formula, space group, case, experimental value, theory, remark, result
half-Heusler PdSbY, -, "neutral V_Y, supercell of 24 atoms", -, rVV10, -, calculated largest eigenvalue gap in the neighborhood of the Fermi level 0.260 eV; calculated highest occupied to lowest unoccupied eigenvalue gap 0.000 eV
ordered Sn₀.₁Si₀.₄Ge₀.₅, Cm, -, -, HSE06@PBE, -, calculated largest eigenvalue gap in the neighborhood of the Fermi level 1.166 eV; calculated highest occupied to lowest unoccupied eigenvalue gap 1.166 eV
GeSi5N8, Pm, "S substituting for N (site 3 of 8), 1 in 16", -, PBE0@PBE, doubtful, calculated largest eigenvalue gap in the neighborhood of the Fermi level 2.273 eV
Na17CdSb6, P-62m, -, -, r2SCAN, -, calculated largest eigenvalue gap in the neighborhood of the Fermi level 0.763 eV; calculated highest occupied to lowest unoccupied eigenvalue gap 0.000 eV
ordered Ge₀.₇₅Si₀.₂₅O₂, P2/m, "Al_Si, on 1 of 4 sublattice sites", -, PBE, -, calculated largest eigenvalue gap in the neighborhood of the Fermi level 1.896 eV; calculated highest occupied to lowest unoccupied eigenvalue gap 0.000 eV
ordered CdI₁.₅Cl₀.₅, R3̄m, "neutral Cl_I, supercell of 24 atoms", -, LDA, -, calculated largest eigenvalue gap in the neighborhood of the Fermi level 1.835 eV; calculated highest occupied to lowest unoccupied eigenvalue gap 1.835 eV
beta-Si3N4, P63/m, "neutral N vacancy (site 1 of 2), 28-atom cell", undoped Si3N4 (amorphous): band gap 5.0 eV (approximate value), LDA, -, calculated largest eigenvalue gap in the neighborhood of the Fermi level 2.339 eV; calculated highest occupied to lowest unoccupied eigenvalue gap 0.000 eV
cesium triiodide (CsI₃), Pnma, "Se_I (4-fold site), on 1 of 24 sublattice sites", undoped CsI3 (Pnma): band gap 1.79 eV (single crystal), PBE, -, calculated largest eigenvalue gap in the neighborhood of the Fermi level 1.213 eV; calculated highest occupied to lowest unoccupied eigenvalue gap 0.335 eV